PBEsol run on TiAl [P4/nmm], 4 + 4 superlattice finished: density = 3.802 g/cc, mean NN distance = 2.815 Å, unit-cell edge length a = 2.815 Å, lattice constant c = 16.51 Å, mean Al–neighbor distance (12 nearest neighbors) = 2.849 Å, mean Ti–neighbor distance (12 nearest neighbors) = 2.849 Å; vs expt.: TiAl (P4/mmm): density = 3.8 g/cm³
PBEsol run on Mg2SiS4 [#227] finished: density = 2.621 g/cc, mean NN distance = 2.271 Å, unit-cell edge length a = 10.13 Å, average S-site bond length (first coordination sphere) = 2.160 Å
PBEsol run on CaMgS2 [P4/mmm] finished: density = 2.653 g/cc, mean NN distance = 2.719 Å, mean Ca–neighbor distance (6 nearest neighbors) = 2.719 Å, mean Mg–neighbor distance (6 nearest neighbors) = 2.719 Å
PBEsol run on L12 LaSn3 finished: density = 7.761 g/cc, mean NN distance = 3.346 Å, unit-cell edge length a = 4.731 Å, mean bond length between the Sn site and its 12 nearest neighbours = 3.346 Å; vs expt.: a = 4.774 Å (quoted from Gambino et al.)
PBEsol run on BaGe [#63] finished: density = 5.499 g/cc, mean NN distance = 3.007 Å, unit-cell edge length a = 4.995 Å, lattice parameter b = 11.96 Å, lattice constant c = 4.243 Å, mean bond length between the Ge site and its 2 nearest neighbours = 2.618 Å; vs expt.: a = 5.057, b = 11.942, c = 4.299 Å (diffraction, on the paper's own axes)
r²SCAN run on ordered Ta0.5Nb0.5Si [#187] finished: density = 6.606 g/cc, mean NN distance = 2.489 Å, unit-cell edge length a = 4.387 Å, lattice constant c = 4.977 Å, mean bond length between the Si site and its 5 nearest neighbours = 2.515 Å
PBEsol run on bcc V, -1% biaxial strain in the (001) plane finished: density = 6.585 g/cc, mean NN distance = 2.556 Å, shortest bond length from V to its first coordination sphere = 2.556 Å, longest V bond length in the first coordination shell = 2.556 Å, strain along the (001) plane normal = 1.147 %; vs expt.: unstrained V (Im-3m): density = 6.1 g/cm³ (293 K)
PBEsol run on Ba3Al3Si2GeH3 [#146] finished: density = 4.235 g/cc, mean NN distance = 2.143 Å, unit-cell edge length a = 7.463 Å, lattice constant c = 15.24 Å, mean Ge–neighbor distance (3 nearest neighbors) = 2.538 Å, mean Si–neighbor distance (3 nearest neighbors) = 2.510 Å
PBEsol run on ordered Ga0.5In0.5N [#160] finished: density = 6.582 g/cc, mean NN distance = 1.992 Å, unit-cell edge length a = 3.350 Å, lattice constant c = 16.55 Å, mean bond length between the In site and its 4 nearest neighbours = 2.122 Å
PBEsol run on fluorite CaF2, +1% uniaxial strain along [001] finished: density = 3.227 g/cc, mean NN distance = 2.354 Å, shortest bond length from Ca to its first coordination sphere = 2.354 Å, longest Ca bond length in the first coordination shell = 2.354 Å, average strain perpendicular to the loading direction = -0.222 %; vs expt.: unstrained CaF2 (fluorite, Fm-3m): density = 3.2 g/cm³ (colorless)
PBEsol run on Ta2RuAg [#139] finished: density = 14.81 g/cc, mean NN distance = 2.819 Å, unit-cell edge length a = 4.028 Å, lattice constant c = 7.890 Å, mean bond length between the Ag site and its 12 nearest neighbours = 2.829 Å
PBEsol run on Hf4CN3 [#221] finished: density = 13.82 g/cc, mean NN distance = 2.260 Å, unit-cell edge length a = 4.519 Å, mean C–neighbor distance (6 nearest neighbors) = 2.260 Å, mean N–neighbor distance (6 nearest neighbors) = 2.260 Å
PBEsol run on PbHgO2 [#166] finished: density = 8.961 g/cc, mean NN distance = 2.109 Å, unit-cell edge length a = 3.816 Å, lattice constant c = 19.39 Å, mean bond length between the Pb site and its 6 nearest neighbours = 2.541 Å
PBEsol run on LaZn5 [#191] finished: density = 7.404 g/cc, mean NN distance = 2.691 Å, unit-cell edge length a = 5.355 Å, lattice constant c = 4.207 Å, mean bond length between the La site and its 18 nearest neighbours = 3.300 Å; vs expt.: a = 5.416, c = 4.217 Å (D2d)
r²SCAN run on Ni3Sn-type La3Al finished: density = 5.957 g/cc, mean NN distance = 3.292 Å, unit-cell edge length a = 7.252 Å, lattice constant c = 5.431 Å, mean bond length between the La site and its 12 nearest neighbours = 3.550 Å; vs expt.: density = 5.971 g/cm³ (hexagonal, X-ray density), a = 7.195, c = 5.503 Å (hexagonal, CdMg3 type)
PBEsol run on cubic SrCl2, +0.5% biaxial strain in the (110) plane finished: density = 3.170 g/cc, mean NN distance = 2.992 Å, shortest bond length from Cl to its first coordination sphere = 2.992 Å, longest Cl bond length in the first coordination shell = 3.005 Å, strain along the (110) plane normal = -0.509 %; vs expt.: unstrained SrCl2 (fluorite, Fm-3m): density = 3.052 g/cm³ (300 K, X-ray density)
r²SCAN run on CuAgBr2 [#123] finished: density = 6.270 g/cc, mean NN distance = 2.799 Å, mean Ag–neighbor distance (6 nearest neighbors) = 2.799 Å, mean Cu–neighbor distance (6 nearest neighbors) = 2.799 Å
PBEsol run on ordered Zn0.75Hg0.25Te [#215] finished: density = 6.383 g/cc, mean NN distance = 2.659 Å, unit-cell edge length a = 6.180 Å, mean Zn–neighbor distance (4 nearest neighbors) = 2.640 Å, mean Hg–neighbor distance (4 nearest neighbors) = 2.789 Å
PBEsol run on B1 PbSe finished: density = 8.383 g/cc, mean NN distance = 3.049 Å, unit-cell edge length a = 6.098 Å, mean bond length between the Pb site and its 6 nearest neighbours = 3.049 Å; vs expt.: density = 8.26 g/cm³ (rock salt), a = 6.123 Å (rocksalt)
PBEsol run on CaMgO2 [#123] finished: density = 3.407 g/cc, mean NN distance = 2.271 Å, mean Ca–neighbor distance (6 nearest neighbors) = 2.273 Å, mean Mg–neighbor distance (6 nearest neighbors) = 2.273 Å
PBEsol run on BeHg3S4 [P-43m] finished: density = 6.955 g/cc, mean NN distance = 2.285 Å, unit-cell edge length a = 5.609 Å, mean Hg–neighbor distance (4 nearest neighbors) = 2.544 Å, mean Be–neighbor distance (4 nearest neighbors) = 2.129 Å
PBEsol run on Ti2Ag [#139] finished: density = 6.794 g/cc, mean NN distance = 2.807 Å, unit-cell edge length a = 2.883 Å, lattice constant c = 11.97 Å, mean bond length between the Ag site and its 8 nearest neighbours = 2.889 Å; vs expt.: a = 2.96, c = 11.85 Å (MoSi2 type (C11b), converted to the accepted unit cell)
PBEsol run on NiAl [#187] finished: density = 5.843 g/cc, mean NN distance = 2.463 Å, unit-cell edge length a = 2.723 Å, lattice constant c = 3.792 Å, mean bond length between the Ni site and its 12 nearest neighbours = 2.593 Å; vs expt.: NiAl (Pm-3m): density = 5.86 g/cm³
PBEsol run on LuAuGe [P63mc] finished: density = 12.65 g/cc, mean NN distance = 2.707 Å, unit-cell edge length a = 4.382 Å, lattice constant c = 7.020 Å, mean bond length between the Lu site and its 12 nearest neighbours = 3.090 Å; vs expt.: a = 4.378, c = 7.114 Å (diffraction)